First-principles data

As2 K2 S6 Sn1 (P-3) by HSE → theoretical energy gap 1.93 eV; vs observed: band gap = 1.89 eV (powder, diffuse reflectance)
scandium chromite (R3c) by r²SCAN+U → density ρ 4.56 g/cm^3, energy above the lowest-energy combination of other phases 39 meV atom⁻¹